formula & space group & case & functional & remark & result & experimental value \\
\hline
AlIn5NP5 & Cm & - & GGA-PBEsol & - & ΔHf -0.18 eV per atom & - \\
InV3 & Pm-3n & - & GGA-PBEsol & without LO-TO splitting & ω_max(Γ) 251 cm⁻¹ & - \\
Ba2GaO3Br & P4/nmm & - & GGA-PBEsol & - & minimum optical phonon frequency ω_min at the Γ point (imaginary modes negative) 35.32 cm⁻¹; one-third of the trace of the high-frequency dielectric tensor 4.466; long-wavelength index of refraction (isotropic average) 2.113; Δn (ne − no) -0.069 & - \\
In2S3 & C2/m & - & GGA-PBEsol & - & V/N 22.8 Å3/atom & In2S3 (R-3c): volume = 21.83 Å³/atom (diffraction) \\
CrV4 & R-3m & pressure: 12 GPa & BEEF-vdW & - & V/N 12.3 Å3/atom & - \\
LaSbS2F2 & Pmn21 & biaxial ε∥ = +0.75%, (001) plane & HSE & - & calculated band gap 2.54 eV & - \\
ScGa2AlN4 & Cmmm & +2% biaxial strain in the (010) plane & PET-MAD-S 1.6 (machine-learned potential) & - & minimum optical phonon frequency ω_min at the Γ point (imaginary modes negative) 126.5 cm⁻¹ & - \\
RhBaGeSi2 & I4mm & - & HSE & - & ΔHf -0.61 eV per atom & - \\
TaAg2 & Cmcm & - & PET-OMat-S (machine-learned potential) & - & VRH shear modulus G 34.95 GPa; Young's modulus (Voigt–Reuss–Hill average) 96.35 GPa; polycrystalline Poisson's ratio ν (Hill average) 0.379; polycrystalline longitudinal elastic wave velocity vl 3.787 km/s; transverse wave speed cT in a polycrystalline solid 1.675 km/s; Debye temperature from elastic constants 216.2 K & - \\
NiSrSeO6 & P312 & - & LDA & doubtful & static dielectric constant 10.8 & - \\
ScYO4 & Cm & - & r2SCAN+D3(BJ)-ATM & - & calculated band gap 4.10 eV & - \\
Al4Ga4TeSe7 & P3m1 & under uniaxial strain of +2% in the [11-20] direction & r2SCAN+D3(BJ) & - & minimum optical phonon frequency ω_min at the Γ point (imaginary modes negative) 12.31 cm⁻¹ & - \\
AlGa4TlP6 & P3m1 & - & PET-OMat-S (machine-learned potential) & - & VRH shear modulus G 42.45 GPa; Young's modulus (Voigt–Reuss–Hill average) 106.0 GPa; C11 132.3 GPa; C12 41.64 GPa; C13 34.27 GPa; C33 148.5 GPa & - \\
BGa4P4Sb & R3m & - & PET-MAD-S 1.6 (machine-learned potential) & without LO-TO splitting & ω_max(Γ) 602 cm⁻¹ & - \\
BiYLaSe & Cm & - & SOGGA & - & calculated band gap 0.00 eV & - \\
In2CoNiSb2 & R3m & -1% biaxial strain in the (10-10) plane & LDA & - & D(E) averaged from about 0.2 eV below to about 0.2 eV above EF 0.385 states/eV per atom & - \\
L12 TiPd3 & Pm-3m & +1.5% biaxial strain in the (111) plane & MEAM (force field) & - & strain energy 5.608 meV atom⁻¹; direction-averaged in-plane stress σip (positive for tension) 3.860 GPa & - \\
Co4SiGe & Imma & - & r²SCAN & - & ΔHf -0.06 eV per atom & - \\
ZnIrMg & I4mm & - & LDA & - & V/N 14.3 Å3/atom & - \\
CuSrP & F-43m & - & r2SCANh & - & calculated smallest direct gap 1.233 eV & - \\
Ca3AlO & Pm-3m & - & HSE & - & D(E) averaged from about 0.2 eV below to about 0.2 eV above EF 0.367 states/eV per atom & - \\
Mn3V & Pm-3m & - & LDA & - & minimum optical phonon frequency ω_min at the Γ point (imaginary modes negative) 151.9 cm⁻¹ & - \\
Hf3CN2 & P-3m1 & - & r²SCAN & - & density ρ 13.37 g cm⁻³; mean nearest-neighbor separation 2.262 Å; a-axis lattice constant 3.232 Å; unit cell dimension c 7.899 Å; average distance from the Hf site to its 6 nearest neighbors 2.284 Å & - \\
MnZnSe2 & P-4m2 & - & LDA & not the ground state; without LO-TO splitting & ω_max(Γ) 247 cm⁻¹ & - \\